When ordered CaGa0.5Al0.5Si (Imm2, No. 44) is calculated with r²SCAN+rVV10, the calculated band gap is 0.0 eV.
When BaInSn (P63mc, No. 186) is calculated with HSE06, the calculated band gap is 0.0 eV.
When Sb5Te4 (P-3m1) is calculated with r2SCAN, the calculated band gap is 0.0 eV.
We ran DD-r²SCANH with spin-orbit coupling on ordered K0.5Na0.5AsH2 (C2, No. 5) and found that its calculated band gap is 4.1 eV.
We ran r²SCAN+rVV10 on Rh3Ga2Pb (P6/mmm, No. 191) and found that its calculated band gap is 0.0 eV.
We ran HSE06 on ScNiP (Pnma, No. 62) and found that its calculated band gap is 0.0 eV.
When WO2Br2 (Cc) is calculated with HSE06+D3, the calculated band gap is 2.3 eV.
In the lab, LaSe2 (P21/c) shows a band gap of 1.06 eV (film, optical transmission). When LaSe2 (P21/c, No. 14) is calculated with DD-r²SCANH with spin-orbit coupling, the calculated band gap is 0.8 eV.
When PbB2O3F2 (P31m) is calculated with DD-r²SCANH with spin-orbit coupling, the calculated band gap is 7.7 eV.
We ran B3LYP on Na2Cr2O7 (C2/m, No. 12) and found that its calculated band gap is 4.3 eV.
When BaScO2(OH) (Pmc21, No. 26) is calculated with r2SCAN, the calculated band gap is 3.8 eV.
We ran r2SCAN on Cs2TeO3 (P-3, No. 147) and found that its calculated band gap is 3.9 eV.
When HgInCl4 (P-1, No. 2) is calculated with HSE06, the calculated band gap is 3.8 eV.
In the lab, Cs2ZrCl6 (Fm-3m) shows an optical gap of 4.77 eV (nanostructure, UV-visible absorption onset). We ran HSE06+D3 on Cs2ZrCl6 (Fm-3m) and found that its calculated band gap is 5.0 eV.
In the lab, BaNbO2N (Pm-3m) shows an optical gap of 1.82 eV (powder, 298 K, absorption onset, UV-Vis reflectance). We ran HSE06 on BaNbO2N (Ima2, No. 46) and found that its calculated band gap is 1.0 eV.
When RbAlSi2O6 (C2221, No. 20) is calculated with LDA, the calculated band gap is 4.8 eV.